Calculated properties

- B2O10Pb4S [P21/c]: optB88-vdW volume 14.8 Å³ per atom; vs expt.: volume = 14.55 Å³/atom (294 K, diffraction)
- GdMnO3 [Pnma]: BEEF-vdW volume 12.1 Å³ per atom; vs expt.: volume = 11.59 Å³/atom (diffraction)
- alpha-AlH3: r2SCAN0 volume 8.2 Å³ per atom; vs expt.: AlH3 (Pnnm): volume = 9.52 Å³/atom (293 K, diffraction)
- FO5PbSeV [Pbca]: r²SCAN volume 14.5 Å³ per atom; vs expt.: volume = 14.46 Å³/atom (293 K, diffraction)
- K2Mn(SO4)2·2H2O [P-1]: PBE+D3 (remark: D3 may have made this false) volume 11.9 Å³ per atom; vs expt.: volume = 11.94 Å³/atom (diffraction)
- galena (PbS) [Fm-3m]: vdW-DF3-opt2 volume 26.4 Å³ per atom; vs expt.: volume = 25.98 Å³/atom (200 K, diffraction)
- tetragonal O4PTb: vdW-DF3-opt2 volume 12.1 Å³ per atom; vs expt.: volume = 12.13 Å³/atom (diffraction)
- O49W18 [P2/m]: PBE volume 13.5 Å³ per atom; vs expt.: volume = 13.13 Å³/atom (diffraction)
- L12 Cu3Pd [Pm-3m]: revTPSS volume 12.2 Å³ per atom; vs expt.: volume = 12.56 Å³/atom (diffraction)
- Ag7P3PbS12 [P21/c]: r2SCAN+rVV10 volume 21.2 Å³ per atom; vs expt.: volume = 21.37 Å³/atom (293 K, diffraction)
- TbN [Fm-3m]: rev-vdW-DF2 volume 14.9 Å³ per atom; vs expt.: volume = 15.01 Å³/atom (diffraction)
- I4Te [I41/amd]: PBE volume 51.3 Å³ per atom
- N6Sr [Fddd]: r2SCANh volume 14.9 Å³ per atom
- Ni3Sn-type Al3La: HSEsol volume 21.8 Å³ per atom
- helvite (Be3Mn4O12SSi3): rVV10 volume 12.5 Å³ per atom; vs expt.: volume = 12.14 Å³/atom (diffraction)
- CrB-type HfPt: RPBE volume 19.4 Å³ per atom; vs expt.: HfPt (Pm-3m): volume = 16.85 Å³/atom (diffraction)
- spinel MnFe2O4 [Fd-3m]: PBEsol volume 10.3 Å³ per atom; vs expt.: volume = 10.96 Å³/atom (diffraction)
- ThOTe [P4/nmm]: HSE06 (remark: it relaxed far from the starting structure) volume 24.0 Å³ per atom; vs expt.: volume = 21.27 Å³/atom (100 K, diffraction)
- palmierite-type O8P2Sr3: r²SCAN volume 12.8 Å³ per atom; vs expt.: volume = 12.69 Å³/atom (diffraction)
- AlB2-type B2Lu [P6/mmm]: RPBE volume 11.4 Å³ per atom; vs expt.: volume = 11.26 Å³/atom (diffraction)
- spinel CuRh2S4: optB88-vdW volume 17.2 Å³ per atom; vs expt.: volume = 16.76 Å³/atom (diffraction)
- In2MgS4 [Imma]: revTPSS volume 22.3 Å³ per atom; vs expt.: In2MgS4 (Fd-3m): volume = 21.80 Å³/atom (diffraction)
- Ge3La5 [P63/mcm]: HSE06+D3 volume 28.8 Å³ per atom
- inverse spinel CoGa2O4 [Imma]: vdW-DF2 volume 11.2 Å³ per atom